1. LaYO2(O2) [Cm, #8], temperature: 600: Boltzmann equation in the hybrid HSE06 mean lattice thermal conductivity at 600 K by the Boltzmann equation in HSE06 3.61 W/(m K), lattice thermal conductivity in its worst direction at 600 K by the Boltzmann equation in HSE06 3.00 W/(m K), ratio of the best direction's lattice thermal conductivity to the worst's at 600 K by the Boltzmann equation in HSE06 1.34, mean width of the phonons, as a share of their frequency, at 600 K by the Boltzmann equation in HSE06 5.73 %, share of the lattice thermal conductivity that is tunnelling between modes at 600 K by the Boltzmann equation in HSE06 10.56 %
2. CuV2O6 [P-1, #2]: r2SCAN+U with independent particles and r2SCAN+U's gap, at long wavelengths long-wave birefringence by independent particles 0.349, long-wave refractive index by independent particles 2.46
3. alpha-LiGaO2(10-14) slab [R-3m, #166]: r²SCAN ionization potential 6.05 eV
4. C14 MoBe2: r2SCAN+rVV10 energy of formation -0.33 eV per atom
5. HgSn2As2 [C2/m, #12]: r2SCAN+rVV10 density 7.64 g/cm³, cohesive energy 2.78 eV/atom, states at Fermi level 0.268 per eV per atom
6. Zr8C2N3(11-1) slab [C2/m, #12]: r²SCAN surface energy 2.12 J/m²
7. ZrSnO4 [P2/c, #13]: DD-RSH-CAM with spin-orbit coupling theoretical excess of the least direct gap over the band gap by DD-RSH-CAM 0.07 eV
8. V3Te4 [C2/m], (20-1) surface: r²SCAN surface energy 0.25 J/m²
9. Y4Sb3Te [Pmmm, #47]: GGA-PBEsol density 6.18 g/cm³, energy above competing phases 1 meV/atom, states at Fermi level 0.25 per eV per atom
10. ReGe2 [C2/m, #12]: G0W0 from r2SCAN lifetime of electrons at 2 eV by G0W0 9.4 fs, inelastic mean free path of electrons at 2 eV by G0W0 3.7 nm, inelastic mean free path of electrons at 5 eV by G0W0 1.8 nm, lifetime of holes at 2 eV by G0W0 5.4 fs, inelastic mean free path of holes at 2 eV by G0W0 1.7 nm
11. CuCdVO4 [Cmcm]: r2SCAN+U volume 12.5 Å³ per atom [experiment: volume = 12.72 Å³/atom (diffraction)]
12. Ta2Nb2C3 [C2/m, #12]: r²SCAN energy of formation -0.69 eV per atom
13. In6S7 [P21/m, #11], wavelength: 2000: HSE refractive index at 2000 nm on HSE06's bands 2.88, birefringence at 2000 nm on HSE06's bands 0.087
14. AgAlSnS4 [Imma, #74]: HSE theoretical band gap 1.43 eV
15. Fe5Pt3 [Cmmm, #65]: r²SCAN net moment 2.06 μB per atom
16. Ga2TeS2(103) slab [I41md, #109]: r2SCAN+rVV10 surface energy 0.71 J/m²